First-principles data

Q: What does rMS-RPBEl give for tetragonal CaAgIn in I4/mmm, no. 139?
A: The volume is 26.9 Å³ per atom.

Q: What does M06-SX give for trigonal ScGaAlN₃ in P3m1, no. 156 (+1% uniaxial strain along [1-100], other dimensions held)?
A: The calculated smallest direct gap is 3.607 eV.

Q: What does hybrid DFT (HSE06) give for hexagonal ZrPt₆Si₄ in P6̄m2, no. 187?
A: The formation energy is -0.94 eV per atom.

Task: estimate the DFT-PBEsol result for tetragonal BaMn₂Bi₂ in I4/mmm, no. 139 (at 0.5 GPa).
Answer: lowest optical phonon at the zone centre (negative if imaginary) 45.64 cm⁻¹

In the lab, unstrained SiC (3-layer polytype, F-43m) shows a highest zone-centre phonon of 795 cm⁻¹ (Raman).
Q: What does DFT (r2SCAN) give for 27R-SiC in R3m, no. 160 (+1.6% biaxial strain in the (0001) plane) (remark: without LO-TO splitting)?
A: The highest zone-center phonon frequency is 948 cm⁻¹.

Q: What does DFT-PBEsol give for CdIn2GeSb3As in Cm?
A: The density is 5.697 g/cm³, the mean distance to the nearest neighbour is 2.608 Å, the lattice constant a is 8.960 Å, the lattice constant b is 8.962 Å, the lattice constant c is 7.624 Å and the β of the conventional cell is 125.5 °.

Q: What does HISS give for hexagonal ZrMgSi in P6̄m2, no. 187?
A: The elastic constant C13 is 67.21 GPa, the elastic constant C33 is 125.0 GPa, the elastic constant C44 is 71.91 GPa, the Poisson's ratio (Hill average) is 0.268, the longitudinal speed of sound in a polycrystal is 6.413 km/s and the transverse speed of sound in a polycrystal is 3.611 km/s.

Q: What does AM05 give for orthorhombic InGa₂N₃ in Imm2, no. 44?
A: The formation energy is -0.45 eV per atom.

Task: estimate the DFT (r2SCAN) result for trigonal Ga₂AlBSb₄ in P3m1, no. 156 (+2% biaxial strain in the (0001) plane).
Answer: strain normal to the (0001) plane -0.644 %

Task: estimate the DFT-PBEsol result for tetragonal Ti₃Pd₅ in P4/mmm, no. 123 (-1.6% biaxial strain in the (110) plane).
Answer: density of states within about 0.2 eV of the Fermi level 0.626 states/eV per atom, energy relative to the unstrained cell 8.863 meV/atom and mean in-plane stress, positive in tension -6.217 GPa

Task: estimate the r2SCAN+SOC result for cubic HfPdCuSn in F4̄3m, no. 216.
Answer: density of states within about 0.2 eV of the Fermi level 0.321 states/eV per atom and mean Fermi velocity 7.297 10⁵ m/s

Task: estimate the DFT-PBEsol result for trigonal NbW₅ in P3̄m1, no. 164.
Answer: resistivity at 300 K 4.0 μΩ cm